{"compound": "TlInAsBr", "space_group": "Fmmm", "method": "DFT-PBE", "ρ_calc [g/cm3]": 6.348, "mean nearest-neighbour (NN) spacing [Å]": 2.902, "lattice constant a [Å]": 7.231, "lattice constant b [Å]": 11.19, "cell parameter along the c axis [Å]": 12.26, "mean distance d_avg of the 2 nearest atoms from the Br site [Å]": 2.825}
{"compound": "ScYN2", "space_group": "P3m1", "method": "DFT-PBE", "ρ_calc [g/cm3]": 4.306, "mean nearest-neighbour (NN) spacing [Å]": 2.193, "lattice constant a [Å]": 3.867, "cell parameter along the c axis [Å]": 4.820, "mean distance d_avg of the 4 nearest atoms from the Y site [Å]": 2.268}
{"compound": "monoclinic Al4Co3", "space_group": "C2/m, #12", "method": "DFT-PBE", "ρ_calc [g/cm3]": 4.742, "mean nearest-neighbour (NN) spacing [Å]": 2.404, "lattice constant a [Å]": 11.26, "lattice constant b [Å]": 3.908, "cell parameter along the c axis [Å]": 4.805, "∠(a, c) of the conventional cell [°]": 109.4}
{"compound": "tetragonal PbMgO2", "space_group": "P4mm, #99", "method": "rev-vdW-DF2", "ρ_calc [g/cm3]": 6.089, "mean nearest-neighbour (NN) spacing [Å]": 2.146, "lattice constant a [Å]": 3.996, "cell parameter along the c axis [Å]": 13.50, "mean distance d_avg of the 4 nearest atoms from the Pb site [Å]": 2.336}
{"compound": "orthorhombic WNbS4", "space_group": "Cmmm, #65", "method": "DFT-PBEsol", "ρ_calc [g/cm3]": 5.951, "mean nearest-neighbour (NN) spacing [Å]": 2.379, "lattice constant a [Å]": 8.338, "lattice constant b [Å]": 8.410, "cell parameter along the c axis [Å]": 3.223, "mean distance d_avg of the 3 nearest atoms from the S site [Å]": 2.401}
{"compound": "orthorhombic CoAs (cobalt monoarsenide)", "space_group": "Pnma, #62", "method": "DFT-PBEsol", "ρ_calc [g/cm3]": 8.633, "mean nearest-neighbour (NN) spacing [Å]": 2.280, "lattice constant a [Å]": 5.246, "lattice constant b [Å]": 3.427, "cell parameter along the c axis [Å]": 5.729, "mean distance d_avg of the 6 nearest atoms from the Co site [Å]": 2.380, "observed": "density = 8.28 g/cm³ (modderite, calculated from X-ray cell), a = 5.282, b = 3.488, c = 5.865 Å (powder X-ray diffraction, on the paper's own axes)"}
{"compound": "W", "space_group": "Im-3m", "method": "DFT-PBE", "ρ_calc [g/cm3]": 18.95, "mean nearest-neighbour (NN) spacing [Å]": 2.756, "lattice constant a [Å]": 3.182, "mean distance d_avg of the 8 nearest atoms from the W site [Å]": 2.756, "observed": "density = 19.3 g/cm³ (cubic), a = 3.155 Å (bcc)"}
{"compound": "trigonal Hg2SeTe", "space_group": "P3m1, #156", "method": "DFT-PBE", "ρ_calc [g/cm3]": 7.453, "mean nearest-neighbour (NN) spacing [Å]": 2.760, "lattice constant a [Å]": 4.570, "cell parameter along the c axis [Å]": 7.486, "mean distance d_avg of the 4 nearest atoms from the Hg site [Å]": 2.803}
{"compound": "trigonal PbSn4Ge3", "space_group": "P3m1, #156", "method": "DFT-PBE", "ρ_calc [g/cm3]": 5.800, "mean nearest-neighbour (NN) spacing [Å]": 2.714, "lattice constant a [Å]": 4.471, "cell parameter along the c axis [Å]": 14.88, "mean distance d_avg of the 4 nearest atoms from the Pb site [Å]": 2.846}
{"compound": "Ga2NAs", "space_group": "R3m", "method": "DFT-r2SCAN", "ρ_calc [g/cm3]": 5.650, "mean nearest-neighbour (NN) spacing [Å]": 2.095, "lattice constant a [Å]": 3.595, "cell parameter along the c axis [Å]": 17.99, "minimum distance from Ga to any other atom [Å]": 1.951}
{"compound": "cubic AlIn3P4", "space_group": "P-43m, #215", "system": "biaxial ε_∥ = -1.2%, (001) plane", "method": "DFT-r2SCAN", "ρ_calc [g/cm3]": 4.279, "mean nearest-neighbour (NN) spacing [Å]": 2.443, "shortest bond length from P to its first coordination sphere [Å]": 2.385, "largest P–ligand distance in the first coordination shell [Å]": 2.540, "lattice strain perpendicular to the (001) planes [%]": 1.267}
{"compound": "tetragonal ZrHfSr2O6", "space_group": "P4/mbm, #127", "method": "DFT-PBE", "ρ_calc [g/cm3]": 6.381, "mean nearest-neighbour (NN) spacing [Å]": 2.201, "lattice constant a [Å]": 5.799, "cell parameter along the c axis [Å]": 8.373}
{"compound": "hexagonal TePF", "space_group": "P-6m2, #187", "method": "rev-vdW-DF2", "ρ_calc [g/cm3]": 5.191, "mean nearest-neighbour (NN) spacing [Å]": 2.658, "lattice constant a [Å]": 3.236, "cell parameter along the c axis [Å]": 12.53, "mean radius of the first coordination shell around the tellurium site [Å]": 2.851}
{"compound": "tetragonal SnRuSr2O6", "space_group": "P4/mcc, #124", "method": "DFT-PBEsol", "ρ_calc [g/cm3]": 6.446, "mean nearest-neighbour (NN) spacing [Å]": 2.110, "lattice constant a [Å]": 5.608, "cell parameter along the c axis [Å]": 8.043}
{"compound": "rhombohedral BiKO2", "space_group": "R-3m, #166", "method": "DFT-PBE", "ρ_calc [g/cm3]": 6.455, "mean nearest-neighbour (NN) spacing [Å]": 2.546, "lattice constant a [Å]": 3.627, "cell parameter along the c axis [Å]": 18.98, "mean distance d_avg of the 6 nearest atoms from the K site [Å]": 2.812}
{"compound": "monoclinic Sn4SSe3", "space_group": "Pm, #6", "method": "rev-vdW-DF2", "ρ_calc [g/cm3]": 5.780, "mean nearest-neighbour (NN) spacing [Å]": 2.738, "lattice constant a [Å]": 4.430, "lattice constant b [Å]": 4.159, "cell parameter along the c axis [Å]": 11.60, "∠(a, c) of the conventional cell [°]": 90.02}